B₆C (R-3m, no. 166), germanium substitutional on carbon (GeC), site fraction 1/8 by r2SCAN+D3(BJ)-ATM → energy of substitution 1.35 eV
VZnGa₂ (I-4m2, no. 119) by r2SCAN meta-GGA (remark: doubtful: it includes the strain energy of another functional's geometry) → ΔHf -0.15 eV per atom
MnFe₂Ni₃ (P4/nmm, no. 129), (101) slab, 9.9 Å thick layer by HISS → density of states N(E) averaged over approximately EF ± 0.2 eV 0.194 states/eV per atom, spin polarization P close to the Fermi level 24.94 %, max. atomic spin moment ms 4.265 μ_B
Na₃Bi (P-3c1, no. 165) by r2SCAN+D4 → theoretical minimum direct band gap 0.277 eV; vs measured: Na3Bi (6-layer polytype, P63/mmc): band gap = 0.07 eV (film, 3 layers, 4.5 K, scanning tunnelling spectroscopy)
NaAg2TlSe2 (P-3m1) by HSE06 hybrid DFT → theoretical band gap Eg 0.67 eV
ZrMnGe (Pnma, no. 62), (010) slab, 7.4 Å thick layer by SCAN+rVV10 → net magnetic moment μ 0.94 μ_B/atom
ordered Pt₃Ge₁.₅Si₀.₅ (C2/m, no. 12), neutral antisite platinum on the germanium sublattice (PtGe) (8-fold site), cell size N_atoms = 30 by DFT (PBEsol) → density of states N(E) averaged over approximately EF ± 0.4 eV 0.340 states/eV per atom
ordered CdS₀.₂Te₀.₈ (Imm2, no. 44), (100) slab, 9.0 Å thick layer by WC → conduction band minimum below the vacuum level 3.96 eV